formula & symmetry & system & functional & remark & result & observed \\
\hline
orthorhombic lead iodide & Pnma & - & r²SCAN+rVV10 & - & formation energy from the elements -0.71 eV per atom & PbI2 (CdI2 type, P-3m1): formation enthalpy -41.85 kcal/mol (298 K) \\
orthorhombic SnTl$_2$I$_4$ & Pbam & - & r²SCAN+rVV10 & - & average volume per atom 41.6 Å3/atom & - \\
hexagonal Au$_{11}$Pd$_4$K$_3$ & P6/mmm & - & r2SCAN & - & average volume per atom 20.6 Å3/atom & - \\
hexagonal Al$_3$CuPd$_2$Lu$_3$ & P$\bar{6}$2m & - & r2SCAN & - & net magnetic moment μ 0.00 μB per atom & - \\
LuCuS2 & R3m & - & r2SCAN & - & average volume per atom 20.0 Å3/atom & LuCuS2 (Pnma): volume 20.06 Å³/atom (diffraction) \\
hexagonal Sc$_2$NS & P6$_3$/mmc & - & r2SCAN & - & r2SCAN square-wire resistivity ρ (w = 8 nm, T = 300 K) 28.2 uOhm cm & - \\
cubic Ir$_2$La & Fd$\bar{3}$m & - & r2SCAN & - & average volume per atom 19.0 Å3/atom & volume 18.92 Å³/atom (diffraction) \\
tetragonal ZrPb$_2$S$_4$ & I4/mmm & - & r²SCAN+rVV10 & without LO-TO splitting & top zone-centre optical mode 378 cm-1 & - \\
rhombohedral IrKS$_2$ & R$\bar{3}$m & - & HSE06 & - & calculated smallest valence-to-conduction band separation at the same k-point 2.50 eV & - \\
rhombohedral germanium selenide & - & - & HSE06 with spin-orbit coupling & - & calculated band gap E$_g$ 0.49 eV & GeSe (Pnma): band gap 1.0 eV (single crystal, optical absorption) \\
rhombohedral BiPb$_4$In$_2$ & R$\bar{3}$m & - & LDA & - & average volume per atom 28.1 Å3/atom & - \\
cubic CdPtBa & F$\bar{4}$3m & - & r²SCAN+rVV10 & - & average volume per atom 29.8 Å3/atom & - \\
rhombohedral GaMgCaP$_2$ & R$\bar{3}$m & - & r²SCAN+rVV10 with independent particles and r²SCAN+rVV10's gap & - & high-frequency dielectric constant ε$_∞$ in the independent-particle approximation 9.75; variation of the optical absorption onset with polarisation 0.88 eV & - \\
orthorhombic ZrSCl & Pmmn & - & r²SCAN+rVV10 & - & average volume per atom 22.4 Å3/atom & - \\
cubic dicalcium germanide & Fm$\bar{3}$m & - & r2SCAN & - & electronic contribution to the dielectric constant from r2SCAN 9.80 & - \\
orthorhombic AuRaNa & Cmcm & - & r2SCAN & - & calculated band gap E$_g$ 0.00 eV & - \\
rhombohedral strontium orthoborate & R$\bar{3}$c & - & r2SCAN & - & average volume per atom 13.5 Å3/atom & volume 13.48 Å³/atom (diffraction) \\
rhombohedral Pd$_5$Mg$_3$Lu$_2$ & R$\bar{3}$m & - & r2SCAN & - & mean absorption cross section per unit volume of a small sphere in water at wavelengths from 700 to 1350 nm 2.2 μm² per μm³; mean absorption cross section per unit volume of a small sphere in water at wavelengths from 400 to 700 nm 38.3 μm² per μm³ & - \\
TlCoS2 & R-3m & - & r2SCAN & - & calculated band gap E$_g$ 0.00 eV & - \\
cubic PdTlTe & P2$_1$3 & - & r2SCAN & - & net magnetic moment μ 0.00 μB per atom & - \\
hexagonal PtLuSi & P$\bar{6}$m2 & - & PBEsol & - & mass density 12.41 g/cm3; DOS at the Fermi level 0.44 per eV per atom & - \\
tetragonal BeCo$_2$YSi & P4/mmm & - & r2SCAN & - & formation energy from the elements -0.43 eV per atom & - \\
antiperovskite BiCa$_3$N & - & element: N, at: R & PBEsol, harmonic & - & 1D u$_{rms}$ (N, 0 K, PBEsol) 0.0601 Å; 1D u$_{rms}$ (N, 298 K, PBEsol) 0.082 Å & - \\
Co2NiBe2B & Cmcm & - & r2SCAN & - & formation energy from the elements -0.29 eV per atom & - \\
rock-salt magnesium sulfide & Fm$\bar{3}$m & - & r²SCAN+rVV10 & - & net magnetic moment μ 0.00 μB per atom & - \\
tetragonal CuCsF$_4$ & P4/mbm & nonmagnetic calculation & r²SCAN+rVV10 & - & mass density 4.68 g/cm3; atomisation energy per atom 3.64 eV per atom & - \\
Cu2In3Pb & Pmma & - & a learned potential, Reuss's bound at 300 K, on a structure that the potential relaxed and DFT didn't & - & Reuss bulk modulus at room temperature from a machine-learning interatomic potential 59.8 GPa & - \\
ZnInAsTe & R3m & - & r²SCAN+rVV10 & - & formation energy from the elements -0.44 eV per atom & - \\
Rb2PtP2 & Cmcm & - & HSE06 & - & calculated band gap E$_g$ 1.42 eV & - \\
rhombohedral Hg$_5$O & R$\bar{3}$m & - & r²SCAN+rVV10 & - & formation energy from the elements -0.06 eV per atom & - \\
TaH & I-4m2 & - & r2SCAN & - & formation energy from the elements -0.20 eV per atom & - \\
rhombohedral ZnCu$_2$Ba & R$\bar{3}$m & wavelength: 555, thickness: 10 & PBEsol & - & minimum plasma energy over polarizations 3.41 eV; middle principal plasma frequency normalised by the highest 1; reflectivity at 555 nm 59 %; Q$_{LSP}$ (−ε′/ε″) at 555 nm 0.67; CIELAB lightness 82; CIE a* 3 & - \\